Calculated properties

W2CuLi2O8 (space group P-1, #2) | r²SCAN+U | bulk modulus: 92 GPa
Tl2Se5 (31-1) (space group C2/m, #12) | DFT-r2SCAN (remark: perhaps lowered by a distortion) | specific surface energy: 0.1 J m-2
Mo6TiFe2Rb2O24 (space group P-1, #2) | r²SCAN+U | shear modulus μ: 17 GPa | Young's modulus: 42 GPa
chalcopyrite AlAgTe2 | an optimally tuned hybrid with spin-orbit coupling | computed band gap E_g: 2.3 eV; vs experiment: band gap 2.2 eV (chalcopyrite)
Sn4Sr (space group Cmcm, #63) | DFT-r2SCAN | computed band gap E_g: 0.0 eV; vs experiment: band gap 0 eV (a metal, no gap)
In2Bi2Se5 (space group P3m1, #156) | evGW0 from r²SCAN | minimum vertical QP gap in eigenvalue-only self-consistent GW with fixed W (evGW0): 1.03 eV
ordered Mg0.2Zn0.8S (space group P3m1, #156) | DFT-HSE06 | computed band gap E_g: 3.5 eV
Zr4GaC2 (space group Cmcm) | r²SCAN, Reuss's bound at 300 K | r2SCAN Reuss-averaged bulk modulus at 300 K: 154.2 GPa
CuRb3Se2 (space group R-3c, #167) | r²SCAN+rVV10 | V/N: 37 A^3/atom
CaNb2O21P6 (space group C2/m, #12) | DFT-r2SCAN | ρ_calc: 2.97 g/cm^3 | decomposition energy ΔE_d (compound minus competing phases): 52 meV/atom | cohesion energy: 5.70 eV atom⁻¹
SnPdSe2 (space group Pmn2_1, #31) | r²SCAN+rVV10 | formation energy per atom: -0.4 eV atom⁻¹
orthorhombic MoF6 | r²SCAN+rVV10 | V/N: 13 A^3/atom; vs experiment: volume 14.21 Å³/atom (diffraction)
AlZnNi3Y (space group P2/m, #10) | DFT-r2SCAN | formation energy per atom: -0.5 eV atom⁻¹
spinel ZnGa2O4 (space group Fd-3m) | an optimally tuned hybrid (PBE-based) | tuned percentage of short-range HF exchange: 25.9 % | Wannier spread Ω of the orbital used for tuning: 1.22 Å²
SbTe2Se6 (space group C2/m, #12) | r²SCAN+rVV10, for the best-conducting or the mean polarisation (remark: above a zero of ε1 at 0.35 eV that is too damped to count) | lowest plasmon energy (best-conducting or mean polarization): 7.60 eV
PtTi3N (space group Cmcm, #63) | r²SCAN+rVV10, for the best-conducting or the mean polarisation (remark: above a zero of ε1 at 3.25 eV that is too damped to count) | lowest plasmon energy (best-conducting or mean polarization): 14.21 eV
hexagonal GdO3H3 | DFT-r2SCAN | shear modulus μ: 31 GPa | Young's modulus: 83 GPa
trirutile ZnSb2O6, temperature: 300, grain: 50 | DFT-PBEsol | κ_L in the highest-conductivity direction (BTE, PBEsol, 300 K): 16.42 W/(m K) | PBEsol-BTE mean phonon thermal conductivity at 300 K neglecting phonon-isotope scattering: 16.23 W/(m K) | τ_4ph⁻¹/τ_tot⁻¹ of heat-carrying modes (300 K, BTE, PBEsol): 6.6 % | PBEsol BTE phonon MFP at 50% thermal conductivity accumulation at 300 K: 53.8 nm | lattice thermal conductivity along the a axis at 300 K from the Boltzmann transport equation with the PBEsol functional: 15.66 W/(m K) | κ_ph,b (300 K, PBEsol BTE): 15.66 W/(m K)
TaGaSr2O6 (space group I4/m, #87) | Boltzmann equation in r²SCAN | relative coherence contribution to the lattice thermal conductivity at 300 K (BTE, r2SCAN): 12.06 % | r2SCAN anisotropy ratio (max/min) of the lattice thermal conductivity κ_L at 300 K: 1.23 | κ_lat along the lowest-conductivity axis (T = 300 K, r²SCAN): 4.20 W/(m K) | mode-averaged phonon linewidth normalized by frequency at 300 K with the r2SCAN meta-GGA: 3.0 % | directionally averaged lattice thermal conductivity κ_L at 300 K from the r2SCAN phonon BTE: 4.52 W/(m K)
Ga4SrO7 (111) (space group C2/c, #15) | DFT-r2SCAN | specific surface energy: 1.0 J m-2
BiO2 (space group C2/c, #15) | DD-RSH-CAM with spin-orbit coupling | computed band gap E_g: 2.9 eV; vs experiment: optical gap 2.0 eV (at an unstated temperature)
SnTi2Hf (221) (space group Cmcm, #63) | DFT-r2SCAN | specific surface energy: 1.7 J m-2
AlGa2N3 (space group Imm2, #44) | DFT-r2SCAN | computed E_g (direct): 2.96 eV; vs experiment: AlGa2N3 (alloy, P63mc): band gap 4.09 eV (film, photoluminescence peak)
InZn3Sc4 (space group R-3m, #166) | r²SCAN, harmonic | upper limit of the r2SCAN phonon spectrum: 260 cm⁻¹ | r2SCAN frequency of the softest cell-doubling mode (imaginary shown as negative): 51 cm⁻¹ | upper-to-lower edge frequency ratio of the lowest phonon band gap (r2SCAN, 1 if no gap): 1 | RMS displacement of Zn along one axis at 0 K (r2SCAN): 0.05 Å | average vibrational frequency of Zn (r2SCAN): 117 cm⁻¹ | average force constant of the Zn atoms from the r2SCAN meta-GGA: 60 N/m